| Crystal | Space group | System | Method | Remark | Calculated least direct gap [eV] | experiment |
|---|---|---|---|---|---|---|
| CsIO3 | R3m | - | PBE0 | - | 5.27 | band gap = 4.2 eV (powder) |
| trigonal trimagnesium diantimonide | - | on the r2SCAN+rVV10 structure | QSGW | - | 2.23 | - |
| RbBa2P5O15 | Pc, No. 7 | on the r2SCAN structure | HSE06 with spin-orbit coupling | - | 7.18 | - |
| antimony telluride iodide | C2/m, No. 12 | - | r2SCAN+rVV10, corrected for spin-orbit coupling | - | 1.11 | - |
| vacancy-ordered double perovskite cesium hexabromostannate(IV) | Fm-3m, No. 225 | on the r2SCAN+rVV10 structure | G₀W₀@PBE | - | 3.31 | - |
| KV2O4(IO3)3 | Ima2 | - | vdW-DF2 | - | 1.60 | - |
| Tl2SnS3 | C2/m, No. 12 | on the r2SCAN+rVV10 structure | G₀W₀@r2SCAN | - | 1.89 | band gap = 1.44 eV (monoclinic) |
| gadolinium sesquioxide | Ia-3, No. 206 | - | PBE0 | - | 5.90 | Gd2O3 (C2/m): optical gap = 5.1 eV (roughly, at an unstated temperature, by electron energy-loss spectroscopy, on a thinned polycrystal) |
| Zn2MoO4(SeO3) | P21, No. 4 | - | PBE+D3 | D3 may have made this false | 3.69 | - |
| alpha-caesium chloride | Pm-3m, No. 221 | - | HSEsol | - | 6.53 | band gap = 8.3 eV (CsCl type, mostly low-temperature values) |
| alpha-niobium(IV) oxide | I41/a, No. 88 | - | optB88-vdW | - | 0.57 | - |
| Cs2CuNbSe4 | Fddd, No. 70 | on the r2SCAN+rVV10 structure | DD-RSH-CAM with spin-orbit coupling | - | 3.63 | - |
| NaBa2Cu3S5 | C2/m | - | B3LYP | - | 2.45 | - |
| indium trifluoride | R-3c, No. 167 | on the r2SCAN structure | QSGW with the vertex | - | 9.88 | band gap = 8.2 eV |
| orthorhombic silicon(IV) selenide | - | - | r2SCAN+D3 | - | 2.30 | - |
| zinc-blende AlP | F-43m | - | r2SCAN+rVV10 | - | 3.92 | smallest direct gap = 3.62 eV (zincblende, 298 K) |
| stannite CZGeSe | I-42m, No. 121 | on the r2SCAN structure | mTASK | - | 0.46 | Cu2ZnGeSe4 (I-4): band gap = 1.38 eV (powder, diffuse reflectance) |
| copper iron diselenide | P-42m, No. 111 | on the r2SCAN structure | HSE06 | - | 1.61 | - |
| Ba2In2Se5 | Pbca, No. 61 | - | r2SCAN0 | - | 3.37 | - |
| InSb2Se4Br | C2/m, No. 12 | on the r2SCAN+rVV10 structure | HISS | - | 1.93 | band gap = 1.35 eV (UV-vis diffuse reflectance) |
| tantalum(V) chloride | C2/m, No. 12 | - | MS2 | - | 3.11 | - |
| Pb2O3 | P21/c | - | rev-vdW-DF2 | - | 1.14 | - |
| sulvanite copper niobium sulfide | - | on the r2SCAN structure | HSE06 | - | 3.11 | - |
| zirconium triselenide | P21/m, No. 11 | on the r2SCAN+rVV10 structure | an optimally tuned hybrid with spin-orbit coupling | - | 1.43 | - |
| CaFe2O4-type strontium indium oxide | - | on the r2SCAN structure | LAK | - | 2.95 | band gap = 3.67 eV (orthorhombic, powder, diffuse reflectance) |
| lithium gallium diselenide | Pna21, No. 33 | on the r2SCAN structure | G₀W₀@PBE | - | 3.49 | band gap = 3.57 eV |